Calculated properties

* Fe3Rh3Si2 (space group No. 115): r2SCAN density 8.80 g/cm³, energy above competing phases 51 meV/atom, cohesive energy 5.44 eV/atom, states at Fermi level 0.63 per eV per atom
* CsCoO2 (space group No. 227): r2SCAN density 5.02 g/cm³, energy above competing phases 62 meV/atom, cohesive energy 4.16 eV/atom
* KFe2F6 (space group No. 129): r2SCAN+U largest atomic moment 4.03 μB, magnetisation 0.09 T, lead of parallel spins over the best other order -87 meV per magnetic atom
* CrHfF6 (space group No. 139): r2SCAN+rVV10 density 4.19 g/cm³, energy above competing phases 94 meV/atom, cohesive energy 5.49 eV/atom
* CsCr2NSe2 (space group No. 25): PBE net moment 0.00 μB per atom
* K2Mn3S4 (space group No. 8): r2SCAN density 2.99 g/cm³, energy above competing phases 26 meV/atom, cohesive energy 3.85 eV/atom [measured: K2Mn3S4 (orthorhombic): density 2.85 g/cm³ (single crystal, pycnometry)]
* Ti3NiSi8 (space group P4/mmm): r2SCAN energy of formation -0.36 eV per atom
* Ir4BiAs3 (space group Imm2): r2SCAN energy of formation -0.07 eV per atom
* CaErNi4 (space group F-43m): PBE density 8.02 g/cm³, states at Fermi level 1.10 per eV per atom
* K2MgSi2O6 (space group I-42m): r2SCAN volume 19.8 Å³ per atom
* Ag2MnV2O8 (space group P1): r2SCAN+U largest atomic moment 2.59 μB, magnetisation 0.00 T, lead of parallel spins over the best other order -1 meV per magnetic atom
* CaGa (space group No. 63): r2SCAN net moment 0.00 μB per atom
* CuFeO2 (space group No. 9): r2SCANh net moment 0.00 μB per atom [measured: CuFeO2 (delafossite, rhombohedral, R-3m): saturation moment per atom 1.25 μB (powder, in a saturating field, 8 K, pulsed-field magnetization)]
* LiBa (space group No. 63): PBE volume 44.9 Å³ per atom
* ScOBr (space group No. 59): r2SCAN+rVV10 density 3.87 g/cm³, energy above competing phases -35 meV/atom, cohesive energy 5.93 eV/atom
* Tc2OsC (space group P-6m2): r2SCAN density 13.82 g/cm³, energy above competing phases 14 meV/atom, cohesive energy 7.13 eV/atom, states at Fermi level 0.45 per eV per atom